{"formula": "BiNi2ScO6", "sg": "R3", "xc": "r2SCAN+U", "E_form [eV per atom]": -1.84}
{"formula": "orthorhombic ZrAsTe", "sg": "Immm", "xc": "r2SCAN+rVV10", "cell volume per atom [Å³/atom]": 23.8}
{"formula": "rhombohedral ordered MgTe0.25Se0.75", "sg": "R-3m", "xc": "r2SCANh", "calculated direct band gap [eV]": 2.49, "calculated SOC-corrected band gap [eV]": 1.19, "mass per unit volume [g/cc]": 4.40, "decomposition energy (negative if stable) [meV atom⁻¹]": 52}
{"formula": "Tl3AgTe2", "sg": "P21/c", "xc": "the study of doping limits (r2SCAN+rVV10, against HSE06's band edges)", "n-type pinning energy below the CBM [eV]": 0.18, "p-type pinning energy relative to the VBM [eV]": 0.07}
{"formula": "monoclinic lanthanum platinum oxide La4PtO8", "sg": "C2/m", "case": "(010) facet", "xc": "r2SCAN+U+rVV10", "specific surface energy [J m⁻²]": 1.16}
{"formula": "tetragonal TaW7 intermetallic", "sg": "P4/mmm", "xc": "r²SCAN", "cell volume per atom [Å³/atom]": 16.1}
{"formula": "monoclinic bismuth magnesium oxide BiMgO3", "sg": "P21/c", "xc": "r²SCAN", "total magnetic moment per atom [μB/atom]": 0.00}
{"formula": "β-Si3N4", "sg": "P63/m", "xc": "r²SCAN", "compression modulus [GPa]": 255, "measured": "bulk modulus = 270 GPa (equation of state)"}
{"formula": "MgAl2C2", "sg": "P3m1", "xc": "r²SCAN", "calculated band gap Eg [eV]": 1.39}
{"formula": "orthorhombic calcium gadolinium oxide CaGd2O4", "sg": "Pnma", "xc": "r²SCAN", "cell volume per atom [Å³/atom]": 14.2}
{"formula": "trigonal Sr3Ga3SbSi2O14", "sg": "P321", "xc": "an estimate of Ce³⁺'s light (PBEsol ΔSCF and a learned potential's force constants, scaled to measurement)", "estimated Ce³⁺ 5d→4f emission energy [eV]": 3.20}
{"formula": "monoclinic Mg2GeSiN4", "sg": "Pc", "xc": "HSE06", "calculated band gap Eg [eV]": 4.91}